Simulation summary

[DD-r2SCANH] V2O5 (P-1), +2% uniaxial strain along [100]: calculated bandgap = 3.89 eV; vs measured: unstrained V2O5 (orthorhombic alpha-V2O5, Pmmn): optical gap 2.47 eV (powder, UV-Vis absorption)